DFT results

| Compound | Symmetry | System | Functional | Mean atomic volume [Å³/atom] | observed |
|---|---|---|---|---|---|
| Fe2Co3Si | P-3m1 | - | HSEsol | 11 | - |
| rock-salt ScN | Fm-3m | -1.5% biaxial strain in the (110) plane | optB88-vdW | 11 | unstrained ScN (Fm-3m): volume 10.94 Å³/atom (diffraction) |
| CuLu2O4 | Cmce | - | MACE-MPA-0 (machine-learned potential) | 12 | - |
| purple plague (Al2Au) | Fm-3m | - | r2SCAN-L | 18 | volume 18.00 Å³/atom (diffraction) |
| BeCN2 | I-4m2 | pressurized to 5 GPa | GGA-PBEsol | 9 | - |
| RuNaF6 | R-3 | - | MS1 | 15 | - |
| SiC | P-6m2 | -1% uniaxial strain along [11-20] | vdW-DF3-opt1 | 14 | unstrained SiC (R3m): volume 10.35 Å³/atom (diffraction) |
| AuAg2 | Cmcm | - | PET-OMAD-S (machine-learned potential) | 17 | - |